When Bi2MoO6 (Pca21) is measured, the band gap is 2.7 eV (approximate value). r²SCAN+rVV10 gives tetragonal Bi<sub>2</sub>MoO<sub>6</sub> (bismuth molybdenum oxide) (P4<sub>2</sub>/mnm) a theoretical width of the largest electronic gap close to E<sub>F</sub> of 0.985 eV and a theoretical HOMO-LUMO energy gap ΔE<sub>HL</sub> of 0.985 eV.
HSE06 predicts that hexagonal Bi<sub>2</sub>Si<sub>3</sub>O<sub>9</sub> (P6<sub>3</sub>/m) has a theoretical width of the largest electronic gap close to E<sub>F</sub> of 5.264 eV and a theoretical HOMO-LUMO energy gap ΔE<sub>HL</sub> of 5.264 eV.
HSE06 predicts that P<sub>Se</sub> in cubic ordered ZnSe<sub>0.25</sub>Te<sub>0.75</sub> (P-43m) (sublattice concentration 1/4) has a theoretical width of the largest electronic gap close to E<sub>F</sub> of 1.975 eV and a theoretical HOMO-LUMO energy gap ΔE<sub>HL</sub> of 0.000 eV.
DD-r²SCANH predicts that H<sub>O</sub> (next to 2 V) in cubic V<sub>2</sub>HfO<sub>7</sub> (Pa-3) (sublattice concentration 1/28) (remark: doubtful) has a theoretical width of the largest electronic gap close to E<sub>F</sub> of 2.866 eV.
HSE06 predicts that monoclinic In<sub>3</sub>Ga<sub>4</sub>AlSb<sub>8</sub> (indium gallium aluminum antimonide) (Pm) has a theoretical width of the largest electronic gap close to E<sub>F</sub> of 0.461 eV and a theoretical HOMO-LUMO energy gap ΔE<sub>HL</sub> of 0.461 eV.
HSE06 gives monoclinic Ba<sub>3</sub>Sc<sub>2</sub>Sb<sub>4</sub> (barium scandium antimonide) (C2/m) a theoretical width of the largest electronic gap close to E<sub>F</sub> of 0.424 eV and a theoretical HOMO-LUMO energy gap ΔE<sub>HL</sub> of 0.424 eV.
HSE06 gives a neutral Cl vacancy (site 2 of 3) in Hg2AsCl2 (C2/m) (40-atom cell) (remark: doubtful: a label or description may not fit the structure that was computed) a theoretical width of the largest electronic gap close to E<sub>F</sub> of 2.020 eV.
Experiment gives Cu3Nb2O8 (P-1) a band gap of 2.5 eV (film, 145 nm, 295 K, UV-vis absorption edge). HSE12 gives Sc<sub>Cu</sub> (site 2 of 2) in triclinic Cu<sub>3</sub>Nb<sub>2</sub>O<sub>8</sub> (copper niobium oxide) (P-1) (Sc doping level: 8.33%) (remark: not the ground state; doubtful) a theoretical width of the largest electronic gap close to E<sub>F</sub> of 2.528 eV.
HSE06 predicts that tetragonal La<sub>2</sub>Pd<sub>2</sub>O<sub>5</sub> (lanthanum palladium oxide) (P4<sub>2</sub>/m) has a theoretical width of the largest electronic gap close to E<sub>F</sub> of 2.898 eV and a theoretical HOMO-LUMO energy gap ΔE<sub>HL</sub> of 2.898 eV.
HSE06 predicts that Rh<sub>Ca</sub> in cubic CaSiO<sub>3</sub> perovskite (sublattice concentration 1/8) (remark: doubtful) has a theoretical width of the largest electronic gap close to E<sub>F</sub> of 2.827 eV.
r²SCAN+D4 gives H<sub>O</sub> in tetragonal BaCu<sub>2</sub>O<sub>2</sub> (barium copper oxide) (I4<sub>1</sub>/amd) (sublattice concentration 1/12) a theoretical width of the largest electronic gap close to E<sub>F</sub> of 1.639 eV and a theoretical HOMO-LUMO energy gap ΔE<sub>HL</sub> of 0.000 eV.
HSE06 gives a neutral vanadium interstitial in trigonal Ta<sub>2</sub>VO<sub>6</sub> (tantalum vanadium oxide) (P-31m) (27-atom host supercell) a theoretical width of the largest electronic gap close to E<sub>F</sub> of 0.771 eV, a theoretical HOMO-LUMO energy gap ΔE<sub>HL</sub> of 0.771 eV, a total magnetic moment per cell of 10 μ_B and a largest on-site spin moment of 2.542 μ_B.
HISS predicts that Ga<sub>In</sub> in triclinic InCuBrI<sub>3</sub> (P1) (sublattice concentration 1/5) has a theoretical width of the largest electronic gap close to E<sub>F</sub> of 3.124 eV and a theoretical HOMO-LUMO energy gap ΔE<sub>HL</sub> of 3.124 eV.
In the lab, undoped ZnGeN2 (beta-NaFeO2-type orthorhombic, Pna21) shows a band gap of 3.4 eV (powder, UV-vis diffuse reflectance). HSE06 gives Nb<sub>Zn</sub> in orthorhombic ZnGeN<sub>2</sub> (Pna2<sub>1</sub>) (sublattice concentration 1/8) (remark: doubtful: the moment doesn't fit the electron count, so bands are partly filled on this k-mesh) a theoretical width of the largest electronic gap close to E<sub>F</sub> of 3.007 eV, a theoretical HOMO-LUMO energy gap ΔE<sub>HL</sub> of 0.000 eV, a total magnetic moment per cell of 1.25 μ_B and a largest on-site spin moment of 0.705 μ_B.
HSE06 predicts that Cl<sub>S</sub> in a sheet of Ga<sub>2</sub>Mg<sub>2</sub>S<sub>2</sub>Se<sub>3</sub> (Cl doping level: 12.5%) (remark: doubtful: the k-mesh, or the interpolation on it, may be too coarse) has a theoretical width of the largest electronic gap close to E<sub>F</sub> of 0.934 eV.
PBEsol predicts that In<sub>Ag</sub> in orthorhombic Ag<sub>2</sub>O<sub>3</sub> (silver oxide) (Fdd2) (In doping level: 25%) has a theoretical width of the largest electronic gap close to E<sub>F</sub> of 0.470 eV and a theoretical HOMO-LUMO energy gap ΔE<sub>HL</sub> of 0.470 eV.